DFT (PBEsol) run on NdTeCl (P4/nmm) finished: average DOS within approximately ±0.2 eV of the Fermi level = 1.604 states/eV per atom, degree of spin polarisation around E_F = 91.90 %, largest local magnetic moment (spin contribution) = 2.977 μ_B
DFT-LDA run on InGa5Al2N8 (P-4m2), neutral Al interstitial, 32-atom cell, from the pure elements (remark: doubtful: it includes the strain energy of another functional's geometry) finished: E_f = 5.31 eV
HSE06 hybrid DFT run on Mn4GeS8(001) slab (F-43m), thickness t = 9.3 Å finished: net magnetization = 1.23 μ_B/atom
r2SCAN meta-GGA run on Cu3AsS4 (I-42m), Li substituting for As, 1 in 4 finished: energy of substitution = -0.66 eV
HSE06 hybrid DFT run on NbSnS2Se2 (P-3m1), V substituting for Sn, 1 in 4 (remark: doubtful: it includes the strain energy of another functional's geometry) finished: energy of substitution = -2.04 eV
HSE06 hybrid DFT run on InGa2Al5N8 (P3m1), neutral Ga-on-In antisite defect, supercell size: 64 atoms, reference: pure elements (remark: doubtful: it includes the strain energy of another functional's geometry) finished: E_f = -2.02 eV
DFT (PBEsol) run on MgCdSTe(11-20) slab (R3m), thickness t = 6.5 Å finished: surface energy γ = 0.36 J m⁻²
r2SCAN meta-GGA run on MnCo2Al3 (P4/mmm), (110) surface, 4.0 Å film finished: average DOS within approximately ±0.2 eV of the Fermi level = 0.441 states/eV per atom, degree of spin polarisation around E_F = -8.25 %, largest local magnetic moment (spin contribution) = 4.114 μ_B
r2SCAN meta-GGA run on Pt10NiPd (Cm) (remark: doubtful) finished: formation energy = 0.02 eV per atom
r2SCAN meta-GGA run on Nb4WSi3(101) slab (I4/mcm), thickness t = 11.2 Å finished: average DOS within approximately ±0.2 eV of the Fermi level = 0.486 states/eV per atom
r2SCAN+rVV10 run on Ga5AlN4As2 (Cm), neutral Ga monovacancy (site 3 of 5), supercell size: 36 atoms, reference: pure elements finished: E_f = 3.22 eV
DFT (PBEsol) run on K2LiRhF6 (Fm-3m) finished: electron effective mass m* = 2.66 m_0
DFT (PBEsol) run on Zn4O3S (I-42m), (100) surface, 11.9 Å film finished: electron affinity χ = 4.61 eV
DFT (PBEsol) run on Ag2Cu3 (R-3m) (remark: without LO-TO splitting) finished: highest-frequency Γ mode without LO–TO splitting = 246 1/cm
r2SCAN+SOC run on IrCu3(11-20) slab (R-3m), thickness t = 5.2 Å (remark: doubtful: it includes the strain energy of another functional's geometry) finished: surface energy γ = 2.22 J m⁻²
r2SCAN meta-GGA run on MoCr4(100) slab (I4/m), thickness t = 12.9 Å finished: vacuum work function = 4.37 eV
DFT-LDA run on HfNi2Si2 (I4/mmm), Ru-on-Hf substitution, 1 out of 5 finished: average DOS within approximately ±0.4 eV of the Fermi level = 0.523 states/eV per atom
HSE06+D3(BJ) run on PtPd3Te4Se4 (Cm) finished: calculated energy gap = 0.00 eV
r2SCAN meta-GGA run on Mn3Ge (P63/mmc) finished: average DOS within approximately ±0.2 eV of the Fermi level = 0.720 states/eV per atom, degree of spin polarisation around E_F = -27.53 %, largest local magnetic moment (spin contribution) = 3.570 μ_B [observed: ordered moment 2.2 μB (for Mn, give or take 0.1, at 10 K, by polarised neutron diffraction, on a single crystal)]
HISS run on CsRbAuP (Ama2) finished: calculated energy gap = 1.67 eV
DFT (PBEsol) run on Sr2CuO2ClI (I4mm), (100) surface, 4.0 Å film finished: surface energy γ = 0.65 J m⁻²
rVV10 run on SnTeS4 (Pmn21), sheet, 4 monolayers finished: hole effective mass (harmonic mean over directions) = 0.656 m_0
HSE06 hybrid DFT run on rubidium hexafluororuthenate(V) (RbRuF6) (R-3m), (11-20) facet, thickness t = 3.9 Å finished: average distance from each atom to its closest neighbor = 1.981 Å, distance between the top and bottom atomic planes of the slab = 2.582 Å, separation of the closest pair of atoms = 1.853 Å
r2SCAN meta-GGA run on HfCo2Ga (P63/mmc), neutral Ga interstitial, 32-atom cell (remark: doubtful) finished: degree of spin polarisation around E_F = -12.19 %, largest local magnetic moment (spin contribution) = 1.413 μ_B